DFT results

When tetragonal O8 Si1 Ti3 [P-42_1m] is calculated with r2SCAN+U, the shear modulus of elasticity is 135 GPa and the Young's modulus E is 342 GPa.

We ran r2SCAN+rVV10 on triclinic I2 Te2 Th1 [P-1] and found that its shear modulus of elasticity is 9 GPa and its Young's modulus E is 23 GPa.

In the lab, Ti3Al (P63/mmc) shows a shear modulus of 59 GPa and a Young's modulus of 144.7 GPa. When Ti3Al [P63/mmc] is calculated with DFT (r2SCAN), the shear modulus of elasticity is 65 GPa and the Young's modulus E is 165 GPa.

When tetragonal As1 Mn2 Rb1 Te1 [I4mm] is calculated with r2SCAN+rVV10, the shear modulus of elasticity is 19 GPa and the Young's modulus E is 46 GPa.

When triclinic C14 Ca5 Fe4 Mg1 O40 [P-1] is calculated with r2SCAN+U, the shear modulus of elasticity is 14 GPa and the Young's modulus E is 37 GPa.

We ran r2SCAN+U on orthorhombic Fe2 O6 Pb1 Te1 [Cmc2_1] and found that its shear modulus of elasticity is 46 GPa and its Young's modulus E is 118 GPa.

When tetragonal C2 Co11 Mn7 [P4_2/m] is calculated with DFT (r2SCAN), the shear modulus of elasticity is 92.7 GPa and the Young's modulus E is 240 GPa.

When rhombohedral Be2 N2 Zn1 [R-3m] is calculated with DFT (r2SCAN), the shear modulus of elasticity is 50 GPa and the Young's modulus E is 136 GPa.